formula	symmetry	case	measured	theory	volume [Å³/atom]
SnBiSbTe4	I-4m2	-	-	PET-OMAD-S+D3(BJ) (machine-learned potential)	31.7
bcc Fe	Im-3m	-	volume 11.76 Å³/atom (298 K, diffraction)	DFT (PBE)	11.3
TiPdSi2	No. 26	-	-	PET-OMat-S (machine-learned potential)	15.0
TaTi3Si4	No. 47	-	-	PET-OMat-S (machine-learned potential)	15.0
demicheleite-(Br) (BiSBr)	No. 62	-1% biaxial strain in the (010) plane	unstrained BiSBr (Pnma): volume 26.00 Å³/atom (diffraction)	PET-MAD-S 1.6+D3(BJ) (machine-learned potential)	27.1
Na2Ti3Cl8	No. 160	-	volume 22.04 Å³/atom (diffraction)	PET-MAD-S 1.6 (machine-learned potential)	21.9
1T-HfSe2	P-3m1	-	-	optB88-vdW	25.6
WMoSSe3	P3m1	-1.6% uniaxial strain along [11-20]	-	MACE-MPA-0+D3(BJ) (machine-learned potential)	19.5
GaAlN2	No. 8	-	-	PET-OMAD-S (machine-learned potential)	10.9
HfZrSe2Te2	No. 6	-1% uniaxial strain along [010]	-	PBE+D3(BJ)	26.3
orthorhombic tridymite (SiO2)	No. 20	-1.5% uniaxial strain along [010]	unstrained SiO2 (C2221): volume 15.08 Å³/atom (diffraction)	rigid-ion Morse (force field)	14.9
paraelectric LiTaO3	-	at 8 GPa	LiTaO3 (R3c) at ambient pressure: volume 10.56 Å³/atom (diffraction)	DFT (PBE)	10.4